Simulation summary

TiSn2S3Se3 (space group P3m1, no. 156), at 1 GPa; rVV10; atomic volume: 23.4 A^3/atom
Hg4Zn3Se2Te5 (space group R3m), +2.4% biaxial strain in the (11-20) plane; GAM; atomic volume: 35.1 A^3/atom
Sn2Ag2Ba (space group Fmmm, no. 69); r2SCAN+SOC; atomic volume: 27.0 A^3/atom; vs expt.: Sn2Ag2Ba (I4/mmm): volume = 26.26 Å³/atom (diffraction)
BiMgRb (space group P4/nmm, no. 129); PBEsol0; atomic volume: 34.7 A^3/atom
IrW (space group P4/mmm, no. 123); DFT (LDA); atomic volume: 14.5 A^3/atom; vs expt.: IrW (Pmma): volume = 14.78 Å³/atom (diffraction)
ordered SnSe0.75Te0.25 (space group R-3m, no. 166), +0.75% biaxial strain in the (0001) plane; DFT (r2SCAN); atomic volume: 28.6 A^3/atom
Zn2SiGeSb4 (space group I-4, no. 82); MS-PBEl; atomic volume: 28.2 A^3/atom
AlAuS2 (space group C2/c, no. 15); PET-OMat-S (machine-learned potential); atomic volume: 19.4 A^3/atom
Cr3Si-type V3Ge, -2.4% uniaxial strain along [110]; DFT-PBEsol; atomic volume: 13.0 A^3/atom; vs expt.: unstrained V3Ge (Pm-3n): volume = 13.69 Å³/atom (diffraction)
AuLaOS (space group Cmme, no. 67); DFT (r2SCAN); atomic volume: 19.5 A^3/atom
Al9Nb2Ta (space group Fmmm, no. 69); DFT (r2SCAN); atomic volume: 15.7 A^3/atom
NiCoLaCa (space group Amm2, no. 38); DFT (LDA); atomic volume: 20.0 A^3/atom